Calculated properties

Compound & Space group & expt. & Theory & Remark & Volume per atom [A^3/atom] \\
\hline
Li2SiSe3 & No. 36 & - & r2SCAN meta-GGA & - & 23 \\
Y3PdIn2Al3 & No. 189 & - & DFT (PBEsol) & - & 21 \\
YbCu2 & I41/amd & YbCu2 (Imma): volume = 18.22 Å³/atom (diffraction) & MACE-MPA-0 (machine-learned potential) & doubtful & 17 \\
MgZnSSe & No. 160 & - & r2SCAN meta-GGA & - & 23 \\
Ag8SbP2 & No. 12 & - & r2SCAN meta-GGA & - & 19 \\
LaZnAl & Imm2 & - & PET-MAD-S 1.6 (machine-learned potential) & - & 23 \\
Au8Sb & No. 139 & - & r2SCAN meta-GGA & - & 18 \\
B19 MoRh & Pmma & - & SevenNet-l3i5 (machine-learned potential) & - & 15 \\
TiNi2Si6 & No. 12 & - & SevenNet-l3i5 (machine-learned potential) & doubtful: it relaxed to a cell whose proportions differ from the given one's by over 8% & 14 \\
K2Zn2ScInCl12 & No. 5 & - & PET-MAD-S 1.6 (machine-learned potential) & - & 28 \\
CoPd8 & No. 139 & - & EAM (force field) & - & 14 \\
La5Nb2O12 & C2/m & - & r2SCAN meta-GGA & - & 16 \\
Au3In3Sn & R-3 & - & r2SCAN meta-GGA & - & 24 \\
Zr3GaSe & Cmcm & - & r2SCAN meta-GGA & - & 21 \\
GaSc2Al2N5 & No. 12 & - & DFT (PBEsol) & - & 10 \\
NaMg2AlS4 & I-42m & - & r2SCAN meta-GGA & - & 23 \\